{"compound": "monoclinic N10 Ti2 W7", "space_group": "No. 6", "method": "DFT-r2SCAN", "magnetic moment [μB per atom]": 0.00}
{"compound": "Na3BO3", "space_group": "P21/c", "method": "DD-RSH-CAM", "theoretical band-gap energy [eV]": 7.88}
{"compound": "orthorhombic Ge2 Ni5", "space_group": "No. 65", "method": "DFT-r2SCAN", "average volume per atom [A^3/atom]": 11.2}
{"compound": "antiperovskite PtCu₃N", "method": "DFT-r2SCAN", "average volume per atom [A^3/atom]": 11.4}
{"compound": "triclinic Ca4 F4 O8 W1 Y2", "space_group": "No. 2", "system": "start: r²SCAN", "method": "GW (G0W0 from r2SCAN)", "theoretical band-gap energy [eV]": 5.75}
{"compound": "Fe2MnSn", "space_group": "P4/mmm", "method": "DFT-r2SCAN", "calculated density [g/cm^3]": 8.19, "energy above the convex hull of competing phases [meV atom⁻¹]": 101, "E_coh per atom [eV atom⁻¹]": 3.88, "DOS at the Fermi level [per eV per atom]": 0.85}
{"compound": "cubic Fe12 Ga3 Rh16", "space_group": "No. 225", "method": "DFT-r2SCAN", "E_form [eV atom⁻¹]": -0.31}
{"compound": "SrHfSiO5", "space_group": "C2/c", "system": "ion: Mn2+, site: Sr", "method": "a hybrid's calculation of manganese's light (HSE06 ΔSCF on r2SCAN+U's structure, scaled to measurement)", "Eem(Mn²⁺) [eV]": 2.05}
{"compound": "orthorhombic O6 Pb1 Rh3", "space_group": "No. 63", "method": "DFT-r2SCAN", "bulk modulus B0 [GPa]": 107}
{"compound": "tetragonal Bi1 Mg1 Rb1", "space_group": "No. 129", "system": "elements: metals", "method": "DFT-r2SCAN", "lowest antisite pair formation energy [eV]": 3.15}
{"compound": "VF5", "space_group": "P-4", "method": "r2SCAN+rVV10", "average volume per atom [A^3/atom]": 18.8, "experimental value": "VF5 (Pnma): volume 14.16 Å³/atom (diffraction)"}
{"compound": "rhombohedral Al1 La2 Mg16", "space_group": "No. 160", "method": "DFT-r2SCAN", "G-modulus [GPa]": 35, "Young's modulus [GPa]": 81}